[rev-vdW-DF2] 1T-HfS2 (P-3m1), +1.5% uniaxial strain along [11-20]: atomic volume = 22.4 Å³/atom
[PET-MAD-S 1.6 (machine-learned potential)] FrNa₄Br₅ (Immm): atomic volume = 32.4 Å³/atom
[SevenNet-l3i5 (machine-learned potential)] BeZn₃Se₄ (Pm), (010) biaxial strain, ε = +0.8%: atomic volume = 22.3 Å³/atom
[DFT-LDA] AgPN₂ (I-42d), under 8 GPa pressure: atomic volume = 10.3 Å³/atom
[SCAN+rVV10] NbV₂Mo (F-43m): atomic volume = 14.8 Å³/atom
[GGA-PBEsol] Cs₂Na₃H₅ (C2/m): atomic volume = 19.9 Å³/atom
[rVV10] Lu₂C₃N₆ (C2/m): atomic volume = 12.3 Å³/atom [measured: Lu2C3N6 (R32): volume 15.16 Å³/atom (293 K, diffraction)]
[r2SCAN+D3(BJ)-ATM] AlGaP₂O₈ (C2): atomic volume = 13.7 Å³/atom
[r2SCAN+D3(BJ)-ATM+SOC] AuRhS2 (R-3m): atomic volume = 18.7 Å³/atom
[DFT-LDA] zinc blende MgSe (F-43m), under 1.5 GPa pressure: atomic volume = 24.6 Å³/atom
[PET-OMAD-S+D3(BJ) (machine-learned potential)] ScSbSe₃ (P2₁/m), -2% uniaxial strain parallel to [100]: atomic volume = 23.9 Å³/atom
[optB88-vdW] CaF2-type NiSi₂, +1% uniaxial strain parallel to [110]: atomic volume = 13.6 Å³/atom [measured: unstrained NiSi2 (Fm-3m): volume 13.17 Å³/atom (diffraction)]